DFT results

| crystal | space group | case | theory | remark | result | experiment |
|---|---|---|---|---|---|---|
| BaPtCl$_{6}$ (barium platinum chloride) | P6$_{3}$/m | - | r2SCAN+rVV10 | - | average volume per atom 27.1 Å³ per atom | - |
| PdTcF$_{6}$ (palladium technetium fluoride) | P4$_{2}$nm | - | DFT-HSE06 | - | enthalpy of formation -2.01 eV/atom | - |
| RbCaAs (rubidium calcium arsenide) | P6$_{3}$/mmc | - | DFT-r2SCAN | - | magnetic moment 0.00 μB per atom | - |
| Cs$_{2}$MnFeCl$_{6}$ (cesium manganese iron chloride) | P$\bar{3}$m1 | element: Fe | PBEsol+U+V (U and V by linear response) | - | PBEsol+U+V max. site moment 4.47 μ_B | - |
| H$_{3}$B$_{7}$O$_{6}$S$_{3}$ | R3 | - | DFT-PBE | - | average volume per atom 31.6 Å³ per atom | - |
| Pb2As2O7 | C2 | - | DFT-r2SCAN | - | average volume per atom 16.5 Å³ per atom | - |
| WSb2O6 | P-1 | - | r2SCANh | - | magnetic moment 0.00 μB per atom | - |
| intermetallic LiMgNiSn | F$\bar{4}$3m | - | DFT-r2SCAN | - | average volume per atom 15.3 Å³ per atom | - |
| beta-CoO$_{2}$H | - | - | r2SCAN+U | - | enthalpy of formation -1.19 eV/atom | - |
| Cs$_{3}$NbO$_{2}$(O$_{2}$)$_{2}$ | P2 | - | DFT-r2SCAN | - | density 4.38 g/cm3; cohesive energy of the solid 4.41 eV/atom | - |
| VTcF$_{6}$ (vanadium technetium fluoride) | R$\bar{3}$ | transition: Curie | r2SCAN+U fit to orders, Monte Carlo | - | Curie temperature T$_{C}$ by total-energy mapping 290 K | - |
| Ac$_{4}$C$_{2}$Cl$_{5}$ | C2/m | - | DFT-r2SCAN | - | magnetic moment 0.00 μB per atom | - |
| intermetallic UOsAl | Cmcm | - | DFT-r2SCAN | - | maximum magnetic moment on an individual atom 1.70 μ_B; saturation magnetization 0.38 T; absolute spin polarisation at the Fermi level 35 %; energy advantage of parallel spin alignment over the best alternative arrangement 23.6 meV per magnetic atom | - |
| CrCl$_{2}$ (chromium chloride) | R$\bar{3}$ | - | r2SCAN+U | - | density 2.83 g/cm3; energy relative to the most stable decomposition products 85 meV/atom | CrCl2 (Pnnm): density 2.88 g/cm³ (298 K) |
| YOs2Ir3 | P6/mmm | - | DFT-r2SCAN | - | maximum magnetic moment on an individual atom 0.99 μ_B; saturation magnetization 0.32 T; absolute spin polarisation at the Fermi level 2 %; energy advantage of parallel spin alignment over the best alternative arrangement 35 meV per magnetic atom | - |
| BaZn(CN)4 | P2/c | - | DFT-r2SCAN | - | average volume per atom 20.0 Å³ per atom | - |
| FeTiNbO$_{6}$ (iron titanium niobium oxide) | P4$_{2}$nm | - | r2SCAN+U | - | average volume per atom 10.9 Å³ per atom | - |
| GeF$_{2}$ | Pnma | - | r2SCAN+rVV10 | - | density 4.07 g/cm3; energy relative to the most stable decomposition products 44 meV/atom; cohesive energy of the solid 4.12 eV/atom | GeF2 (P212121): cohesive energy 4.19 eV per atom (heats of formation); GeF2 (orthorhombic, P212121): density 3.64 g/cm³ (298 K) |
| intermetallic Yb$_{3}$Mg$_{2}$Ga | P$\bar{3}$m1 | - | DFT-r2SCAN | - | density 6.75 g/cm3; energy relative to the most stable decomposition products 42 meV/atom; cohesive energy of the solid 2.32 eV/atom; N(E$_{F}$) 0.94 per eV per atom | - |
| Rb$_{3}$Mn$_{2}$Cl$_{7}$ (rubidium manganese chloride) | I4/mmm | - | r2SCAN+U+rVV10 | - | spin polarisation of the current along its most favourable direction 0.0 %; maximum altermagnetic spin splitting 0.00 eV; average AM spin splitting 0.000 eV | - |
| RbTlBr$_{2}$ (rubidium thallium bromide) | Amm2 | - | r2SCAN+rVV10 | - | shear modulus μ 8 GPa; E-modulus 20 GPa | - |
| NaNiO$_{2}$ (sodium nickel oxide) | C2/c | - | DFT-HSE06 | - | calculated VBM–CBM gap 1.70 eV | - |
| RbAlTe$_{2}$ (rubidium aluminum telluride) | I$\bar{4}$m2 | - | DFT-r2SCAN | - | magnetic moment 0.00 μB per atom | - |
| NbSe$_{2}$Cl$_{2}$ | C2/m | - | r2SCAN+rVV10 | - | enthalpy of formation -1.17 eV/atom | - |
| RbTi(CO$_{3}$)$_{2}$ | R$\bar{3}$m | - | r2SCAN+rVV10 | - | enthalpy of formation -2.09 eV/atom | - |
| LiBe$_{2}$(BO$_{3}$)F$_{2}$ | C2 | - | DFT-r2SCAN | - | magnetic moment 0.00 μB per atom | - |
| PtSe$_{2}$Br$_{6}$ | P$\bar{1}$ | - | rev-vdW-DF2 | - | enthalpy of formation -0.17 eV/atom | - |
| CaMoO3 | Pnma | - | r2SCANh | - | energy gap at the r²SCANh level 1.15 eV; r²SCANh direct–fundamental gap difference 0.04 eV | - |
| melilite-type K$_{2}$CoV$_{2}$O$_{7}$ | - | - | r2SCAN+U | the magnetic order is undecided | magnetic moment 0.25 μB per atom | - |
| Mn$_{2}$MoO$_{5}$ (manganese molybdenum oxide) | C2/m | - | r2SCAN+U | - | magnetic moment 0.00 μB per atom | - |
| CaNb$_{2}$N$_{2}$ (calcium niobium nitride) | R$\bar{3}$m | compare: mixture | DFT (LDA) | - | LDA equilibrium volume 13.08 Å³ per atom; LDA-calculated formation enthalpy ΔH$_{f}$ at 0 K -1.257 eV/atom | - |
| intermetallic BaAu$_{2}$ | Pnma | - | DFT-PBE | - | average volume per atom 31.6 Å³ per atom | BaAu2 (P6/mmm): volume 27.44 Å³/atom (diffraction) |